First-principles data

When Ca2CdCuS4 [P4/mmm] is calculated with LDA, the minimum optical phonon frequency ω$_{min}$ at the Γ point (imaginary modes negative) is -113.3 1/cm. When LiGaO$_{2}$ [Pna2$_{1}$] is calculated with PBE, the longest Li bond length in the first coordination shell is 2.007 angstrom. We ran GFN1-xTB (tight binding) on Si$_{2}$CN$_{4}$ [Aea2] (under biaxial strain of +2% in the (001) plane, other dimensions fixed) and found that its strain-induced change in total energy is 13.38 meV/atom and its ⟨σ$_{∥}$⟩ (tension positive) is 7.208 GPa. When ordered In$_{0.5}$Al$_{0.5}$N [R3m] (at a pressure of 8 GPa) is calculated with PBEsol, the minimum optical phonon frequency ω$_{min}$ at the Γ point (imaginary modes negative) is 132.9 1/cm. We ran PBE on GaAlAsBi [Pmm2] (ε = +2% along [001], all other strain components zero) and found that its theoretical energy band gap is 0.00 eV. When S [P3$_{1}$21] is calculated with PBE+D4, the C$_{33}$ is 130.5 GPa, the C$_{44}$ is 16.85 GPa and the Hill-averaged Poisson ratio is 0.261. When S (amorphous, glassy) is measured, the Poisson's ratio is 0.379 (273 K). When Cd$_{3}$Hg$_{2}$Zn$_{2}$Te$_{7}$ [R3m] (under biaxial strain of +2.25% in the (0001) plane, other dimensions fixed) is calculated with PBE, the mean NN distance is 2.830 angstrom, the minimum first-shell distance around Zn is 2.694 angstrom and the longest Zn bond length in the first coordination shell is 2.826 angstrom. When CuZn$_{5}$O$_{6}$ [Cm] is calculated with BLYP (remark: doubtful), the D(E) averaged from about 0.4 eV below to about 0.4 eV above E$_{F}$ is 0.333 states/eV per atom. When an isolated sheet of Zr$_{3}$Cl$_{4}$F$_{2}$ (uniaxial strain of +0.75% in the sheet plane, transverse to the shortest primitive vector) is calculated with PBEsol, the EA is 2.92 eV. We ran PBEsol+D3(BJ) on wurtzite GaAs [P63mc] and found that its V/N is 22.5 Å^3/atom. Experiment gives GaAs (F-43m) a volume of 22.59 Å³/atom (diffraction). When TiC2O6 [C2] is calculated with SevenNet-l3i5 (machine-learned potential) (remark: without LO-TO splitting), the highest Γ-point phonon frequency is 1097 1/cm. When SnSiTe [P4/nmm] is calculated with rev-vdW-DF2, the V/N is 26.5 Å^3/atom. When BaSc$_{2}$Si$_{2}$O$_{8}$ [P$\bar{3}$c1] is calculated with PBE, the theoretical minimum vertical band gap is 4.609 eV. We ran PBEsol on LiAu2 [P-3m1] (+1.2% biaxial strain in the (0001) plane) (remark: doubtful) and found that its strain-induced change in total energy is 4.420 meV/atom. We ran PBE on BaTaO3 [Pm-3m] (-1.5% biaxial strain in the (111) plane) and found that its strain-induced change in total energy is 5.574 meV/atom and its ⟨σ$_{∥}$⟩ (tension positive) is -4.195 GPa. We ran PBE+D3(BJ) on WSeS [P$\bar{3}$m1] and found that its cell length a is 3.214 angstrom, its unit-cell parameter c is 24.94 angstrom, its calculated density is 8.776 g/cm3, its mean NN distance is 2.473 angstrom, its minimum first-shell distance around S is 2.420 angstrom and its longest S bond length in the first coordination shell is 2.421 angstrom. We ran EAM (force field) on Mg3Au [P63/mmc] (+1.6% biaxial strain in the (0001) plane) and found that its V/N is 23.3 Å^3/atom. In experiments on unstrained Mg3Au (P63/mmc), the volume is 19.72 Å³/atom (diffraction). We ran r2SCAN on HfAu$_{2}$ [I4/mmm] (at a pressure of 2 GPa) (remark: without LO-TO splitting) and found that its highest Γ-point phonon frequency is 149 1/cm. When ordered Sc$_{0.75}$In$_{0.25}$N [R$\bar{3}$m] ((0001) plane strained biaxially by -1%) is calculated with LAK, the m$_{e}$* is 0.47 m0. We ran PBE on rock-salt NaF [Fm-3m] (+2% uniaxial strain along [110]) (remark: without LO-TO splitting) and found that its highest Γ-point phonon frequency is 234 1/cm. As measured, unstrained NaF (Fm-3m) has a highest zone-centre phonon of 250.5 cm⁻¹. We ran r2SCAN on anti-CdCl2-type Cs$_{2}$O ((0001) plane strained biaxially by +2.4%) and found that its static dielectric constant ε$_{0}$ is 11.5. We ran LDA (VWN) on TaCo$_{2}$ [Fd$\bar{3}$m] and found that its D(E) averaged from about 0.2 eV below to about 0.2 eV above E$_{F}$ is 1.544 states/eV per atom and its maximum local spin moment is 0.000 Bohr magnetons. We ran PBEsol on SnCdSe$_{2}$ [R3m] and found that its calculated density is 5.677 g/cm3, its mean NN distance is 2.685 angstrom, its cell length a is 4.177 angstrom, its unit-cell parameter c is 22.60 angstrom and its average distance from the Sn site to its 4 nearest neighbors is 2.953 angstrom. When Zr$_{3}$Mo$_{3}$Si$_{2}$ [R32] (under biaxial strain of +2% in the (0001) plane, other dimensions fixed) is calculated with PET-OMAD-S (machine-learned potential), the strain-induced change in total energy is 15.05 meV/atom and the ⟨σ$_{∥}$⟩ (tension positive) is 6.980 GPa. When ordered SnW$_{0.5}$Mo$_{0.5}$S$_{4}$ [Pmm2] (+1.5% uniaxial strain parallel to [100]) is calculated with r2SCAN+rVV10, the D(E) averaged from about 0.4 eV below to about 0.4 eV above E$_{F}$ is 0.290 states/eV per atom. We ran PBE on ordered LiTa$_{0.5}$Nb$_{0.5}$S$_{3}$ [R3] (under biaxial strain of +2% in the (0001) plane, other dimensions fixed) and found that its minimum optical phonon frequency ω$_{min}$ at the Γ point (imaginary modes negative) is 68.52 1/cm. We ran PBEsol on half-Heusler ScNiSb [F$\bar{4}$3m] (remark: without LO-TO splitting) and found that its highest Γ-point phonon frequency is 250 1/cm. We ran PET-OMAD-S (machine-learned potential) on ordered Sn$_{0.5}$Ge$_{2}$Si$_{0.5}$N$_{4}$ [R3m] and found that its bulk modulus K is 232 GPa. When La3AgSnS7 [P63] is calculated with HSE06@PBE, the theoretical energy band gap is 3.27 eV. We ran PW91 on ordered AlP$_{0.25}$Sb$_{0.75}$ [Cmmm] and found that its D(E) averaged from about 0.2 eV below to about 0.2 eV above E$_{F}$ is 0.487 states/eV per atom. We ran PBEsol on NiZnSn$_{2}$ [P$\bar{3}$m1] (at a pressure of 2.5 GPa) and found that its relative change in volume ΔV/V$_{0}$ is -2.639 %. We ran PBE on EuFe$_{2}$PAs [I4mm] (ε = -2.4% along [100], all other strain components zero) and found that its maximum local spin moment is 6.484 Bohr magnetons, its strain-induced change in total energy is 7.056 meV/atom and its uniaxial normal stress (compression negative) is -5.722 GPa.